First-principles data

crystal	symmetry	case	theory	remark	result	measured
IrGe	Pnma	-	HSE06	-	N(E) within ~0.2 eV of E_F 0.405 states/eV per atom	-
Nb₂Ti₃V₄	P-3m1	-	r2SCAN	-	N(E) within ~0.2 eV of E_F 1.229 states/eV per atom; polycrystalline shear modulus in the Voigt-Reuss-Hill approximation 46.77 GPa; E_VRH 127.2 GPa; C11 224.8 GPa; C12 93.37 GPa; C13 129.9 GPa	-
Ir₇Sb	Fm-3m	in the unit cell of Pt₇Sb	r2SCAN	-	N(E) within ~0.2 eV of E_F 0.811 states/eV per atom	-
Pd4CuGa	C2/m	-	PBEsol	-	N(E) within ~0.2 eV of E_F 0.387 states/eV per atom	-
BaSrCaLaTe₄	P2/m	-	HSE06	-	N(E) within ~0.2 eV of E_F 0.295 states/eV per atom; polycrystalline shear modulus in the Voigt-Reuss-Hill approximation 22.85 GPa; E_VRH 57.54 GPa; ν_H 0.259; longitudinal wave speed c_L in a polycrystal 3.664 km/s; speed of sound (shear waves, polycrystal) 2.089 km/s	-
Cr₃Co	Pm-3n	ε_[001] = +1.6%, uniaxial	r2SCAN	-	N(E) within ~0.2 eV of E_F 0.814 states/eV per atom; spin polarization around the Fermi energy 9.24 %; maximum site-projected spin moment 1.487 Bohr magnetons	-
UAsS	I4/mmm	-	HSE06	-	N(E) within ~0.2 eV of E_F 0.393 states/eV per atom; spin polarization around the Fermi energy 68.21 %; maximum site-projected spin moment 2.505 Bohr magnetons	UAsS (ZrSiS type, P4/nmm): ordered moment 1.2 μB (for U)
Ga₄BN₂P₃	R3m	-	r2SCAN	-	N(E) within ~0.2 eV of E_F 0.067 states/eV per atom	-
CaInF₆	Fm-3m	biaxially strained by -3% in the (001) plane	PBEsol	doubtful: the average over energy may be far from the value at the Fermi level itself, and can even change the other way	N(E) within ~0.2 eV of E_F 1.736 states/eV per atom	-
ZrAgZn₆	P4/mmm	-	r2SCAN	-	N(E) within ~0.2 eV of E_F 0.279 states/eV per atom	-
Lu₂MnIr₄As₃	P-4m2	in the unit cell of La₂MnIr₄As₃	r2SCAN	-	N(E) within ~0.2 eV of E_F 0.440 states/eV per atom; spin polarization around the Fermi energy -35.28 %; maximum site-projected spin moment 3.686 Bohr magnetons	-
D019 Fe₃Ge	-	ε_[0001] = -1.2%, uniaxial	r2SCAN	-	N(E) within ~0.2 eV of E_F 0.522 states/eV per atom; spin polarization around the Fermi energy -24.50 %; maximum site-projected spin moment 2.623 Bohr magnetons; E(ε) − E(0) 1.571 meV/atom; uniaxial stress (tension positive) -3.378 GPa	unstrained Fe3Ge (hexagonal kagome, Mn3Sn type, P63/mmc): ordered moment 2 μB (for Fe)